DFT results

Be32V2Ta7Mg2C26 (R3m)
functional: r2SCAN meta-GGA
heat of formation: -0.35 eV atom⁻¹

ilmenite zinc tin trioxide
functional: r2SCAN meta-GGA
B0: 170 GPa

CuV (Cmmm)
functional: r2SCAN meta-GGA
density: 7.70 g/cm^3
energy relative to competing phases: 15 meV atom⁻¹
cohesion energy: 4.27 eV atom⁻¹
DOS at EF: 0.64 per eV per atom

SnPd6Ni (P4/mmm)
functional: DFT (PBEsol)
B0: 190 GPa

Cs5Ge2TeS6 (C2/m)
functional: HSE06 hybrid DFT
calculated direct gap Eg^dir: 2.08 eV
calculated Eg (with SOC): 1.75 eV

RuCoY (Imma)
functional: r2SCAN meta-GGA
heat of formation: -0.23 eV atom⁻¹

tricopper silicide (Pmmn)
functional: r2SCAN meta-GGA
heat of formation: -0.06 eV atom⁻¹
experiment: Cu3Si (phase not stated): formation enthalpy = -13.6 kJ/mol, or -0.0352 eV/atom

RuTlO4 (Imma)
functional: r2SCAN meta-GGA
heat of formation: -0.84 eV atom⁻¹

Zn2Ti3O8 (P21/c)
functional: r2SCAN meta-GGA
density: 3.89 g/cm^3
energy relative to competing phases: 114 meV atom⁻¹
cohesion energy: 5.76 eV atom⁻¹
experiment: ZnTi1.5O4 (alloy, spinel, Fd-3m): density = 4.52 g/cm³ (X-ray density)

FeNiCs2O4 (P-1)
functional: r²SCAN+U
average volume per atom: 18.3 Å^3/atom

ZnMn3N (P2_1/m)
functional: r2SCAN meta-GGA
average volume per atom: 12.3 Å^3/atom
experiment: ZnMn3N (Pm-3m): volume = 11.88 Å³/atom (diffraction)

GaZr2MoN5 (P1)
functional: r2SCAN meta-GGA
calculated direct gap Eg^dir: 1.03 eV

Sr4O3 (C2/m)
functional: r2SCAN meta-GGA
average volume per atom: 21.9 Å^3/atom

AlGaCo (Imma)
functional: r2SCAN meta-GGA
density: 6.03 g/cm^3
energy relative to competing phases: 48 meV atom⁻¹
cohesion energy: 4.03 eV atom⁻¹
DOS at EF: 0.26 per eV per atom

Ga2Cu2O5 (P-1)
functional: r2SCAN meta-GGA
density: 6.00 g/cm^3
energy relative to competing phases: 97 meV atom⁻¹
cohesion energy: 4.48 eV atom⁻¹

Ca4P2Te (I-42d), (211) surface plane
functional: r²SCAN+rVV10
surface energy γ: 0.86 J m⁻²